Simulation summary

formula	space group	system	observed	functional	remark	result
Fe$_5$B$_2$Si	I4/mcm, tetragonal	+1.6% uniaxial strain along [100]	-	r²SCAN	-	cell volume per atom 9.9 Å³/atom
C$_4$H$_5$N$_3$O$_2$	P1, triclinic	at 4 GPa	C4H5N3O2 (P1) at ambient pressure: volume = 9.69 Å³/atom (105 K, diffraction)	r2SCAN+D3(BJ)	-	cell volume per atom 7.9 Å³/atom
SrPdBi$_2$O$_6$	R3, rhombohedral	-	-	MACE-MPA-0 (machine-learned potential)	without LO-TO splitting	maximum zone-center phonon frequency (no LO-TO splitting) 529 1/cm
LuCr$_4$C$_4$	I4/m, tetragonal	-	-	SevenNet-0 (machine-learned potential)	-	modulus of rigidity (Hill average) 64.83 GPa; Hill Young's modulus E$_H$ 172.1 GPa; C11 254.8 GPa; C12 117.0 GPa; C13 126.4 GPa; C33 247.1 GPa
ordered CdSe$_{0.125}$Te$_{0.875}$	Pmm2, orthorhombic	-	-	r²SCAN	-	cell volume per atom 34.4 Å³/atom
Be4CdS5	P3m1	-	-	SevenNet-0 (machine-learned potential)	-	cell volume per atom 16.4 Å³/atom
InB$_2$N$_3$	P6$_3$/m, hexagonal	at 3 GPa	-	LDA	-	electron effective mass m* 0.25 m0
Ag	Pm-3n	-	-	rMS-RPBEl	-	DOS near E$_F$ (about ±0.2 eV) 0.280 states/eV per atom
ordered K$_{0.2}$Na$_{0.8}$Br	Immm, orthorhombic	-	-	PBEsol	without LO-TO splitting	maximum zone-center phonon frequency (no LO-TO splitting) 186 1/cm
B1 indium nitride	-	-	bulk modulus = 170 GPa (rocksalt)	PBEsol	-	bulk elastic modulus 179 GPa
Mo2Hf2C3	R3m	-	-	MACE-MPA-0 (machine-learned potential)	-	cell volume per atom 12.5 Å³/atom
Heusler MnCo$_2$Si	-	-	a = 5.64 Å (L2_1 Heusler, powder X-ray diffraction)	PBEsol	-	cell length a 5.560 Å; theoretical density 7.764 g/cc; average nearest-neighbour interatomic distance 2.407 Å; shortest Si nearest-neighbour distance 2.407 Å; distance from Si to its farthest first-shell neighbor 2.407 Å
TaMo$_8$	I4/mmm, tetragonal	+1.5% biaxial strain in the (100) plane	-	r²SCAN	-	cell volume per atom 16.2 Å³/atom
calcium carbide	I4/mmm, tetragonal	+1.5% biaxial strain in the (001) plane	-	PBEsol	-	lattice strain perpendicular to the (001) planes -0.207 %
Np$_2$Pt$_2$Tl	P4/mbm, tetragonal	-	-	LDA	not the ground state	net magnetic moment μ 1.44 μ_B/atom
In$_2$AlPAs$_2$	P3m1, trigonal	-	-	PBEsol	-	heat of formation -0.26 eV/atom
VPtSe4	C2/m	on the lattice of MnPtSe4	-	rev-vdW-DF2	-	net magnetic moment μ 0.21 μ_B/atom
HfPt$_2$SSe$_5$	Cm, monoclinic	-	-	r2SCAN+D3(BJ)	-	hole effective mass m$_h$* harmonically averaged over directions 0.866 m0
FrRbK$_2$Cl$_4$	P2/m, monoclinic	-	-	PET-MAD-S 1.6 (machine-learned potential)	-	heat of formation -2.20 eV/atom
LiCu3ZrTe4	P-43m	+2.4% shear strain between [001] and [110]	-	HSE06	-	computed direct gap E$_g$,dir 2.644 eV; median optical transition energy 4.975 eV; energy relative to the unstrained structure 0.715 meV/atom; shear stress τ 0.374 GPa
Nb3Se	Pm-3n	-	-	PET-OMAD-S (machine-learned potential)	without LO-TO splitting	maximum zone-center phonon frequency (no LO-TO splitting) 260 1/cm
W$_3$PtS$_6$Se$_2$	P3m1, trigonal	on the lattice of Zr3PtS6Se2	-	rev-vdW-DF2	-	DOS near E$_F$ (about ±0.4 eV) 0.579 states/eV per atom
SnZrO3	P4mm	-1% uniaxial strain along [110]	-	r²SCAN	-	cell volume per atom 14.4 Å³/atom
EuPdRuGe$_2$	I-4m2, tetragonal	-	-	PBEsol+SOC	-	highest spin moment of any atom 6.440 Bohr magnetons; maximum absolute site-resolved orbital moment m$_{orb}$ 0.389 Bohr magnetons